1. Ba1 Nb3 O6 (space group #160): DFT (r2SCAN) (remark: doubtful: this method may have relaxed the cell to another structure than the given one) length of lattice vector a 12.25 Å, cell parameter along the c axis 2.866 Å, density 6.847 g/cm3, mean nearest-neighbour distance 2.129 Å, average bond length from Ba to its 8 closest atoms 2.697 Å; vs experiment: a = 11.433, c = 3.495 Å (diffraction)
2. O6 Re1 W1 (space group #123), niobium-for-tungsten substitution (Nb_W), 1 in every 4 substituted: DFT-PBEsol length of lattice vector a 5.374 Å, cell parameter along the c axis 3.796 Å, average distance from the impurity site to the 6 nearest atoms 1.948 Å, atomic volume change ΔΩ/Ω0 0.890 %
3. Ga1 In1 N2, slab cut parallel to the (010) plane, thickness ≈ 12 Å, indices referred to the ordered cell: DFT-PBEsol length of lattice vector a 3.339 Å, b lattice parameter 5.451 Å, mean nearest-neighbour distance 1.979 Å, separation of the outermost nuclei along the surface normal 9.576 Å
4. Tl (space group P63/mmc), Pb substituting for Tl, under -1% of biaxial strain in the (0001) plane, 1 in 36: DFT-PBE length of lattice vector a 3.581 Å, cell parameter along the c axis 5.627 Å, average distance from the impurity site to the 12 nearest atoms 3.531 Å, atomic volume change ΔΩ/Ω0 -0.131 %
5. orthorhombic barium metatitanate: DFT-PBE length of lattice vector a 3.977 Å, b lattice parameter 5.796 Å, cell parameter along the c axis 5.848 Å; vs experiment: a = 3.99, b = 5.669, c = 5.682 Å (diffraction, on the paper's own axes)
6. VCrCSi (space group R3m): DFT (r2SCAN) length of lattice vector a 2.920 Å, cell parameter along the c axis 18.60 Å
7. AlGaN2 (space group R-3m), Ge substituting for Ga, 25% Ge: DFT (r2SCAN) length of lattice vector a 2.942 Å, cell parameter along the c axis 14.47 Å, average distance from the impurity site to the 6 nearest atoms 2.137 Å, atomic volume change ΔΩ/Ω0 2.603 %
8. Li16Nb2N8O (space group R-3), C substituting for N (site 1 of 2), 1 in 8: DFT-PBE length of lattice vector a 5.993 Å, cell parameter along the c axis 25.82 Å, average distance from the impurity site to the 8 nearest atoms 2.184 Å, atomic volume change ΔΩ/Ω0 2.157 %
9. CdTiO3 (cadmium metatitanate) (space group #74): DFT-PBEsol length of lattice vector a 5.487 Å, b lattice parameter 7.566 Å, cell parameter along the c axis 5.309 Å
10. Bi1 S1 Sb1 Te2 (space group #8): PBE+D3(BJ) length of lattice vector a 7.268 Å, b lattice parameter 4.194 Å, cell parameter along the c axis 10.03 Å, density 6.918 g/cm3, mean nearest-neighbour distance 2.963 Å, average bond length from Sb to its 6 closest atoms 2.949 Å
11. As4 Ga5 Sb1 (space group #8), selenium-for-arsenic substitution (Se_As) (site 2 of 4), 1 in every 12 substituted: DFT (LDA) length of lattice vector a 7.072 Å, b lattice parameter 4.076 Å, cell parameter along the c axis 16.58 Å, average distance from the impurity site to the 4 nearest atoms 2.562 Å, atomic volume change ΔΩ/Ω0 0.968 %
12. Al6 Ta1 Ti1 (space group #123), hafnium-for-tantalum substitution (Hf_Ta), 1 in every 4 substituted: DFT (r2SCAN) length of lattice vector a 3.835 Å, cell parameter along the c axis 8.591 Å, average distance from the impurity site to the 12 nearest atoms 2.850 Å, atomic volume change ΔΩ/Ω0 1.052 %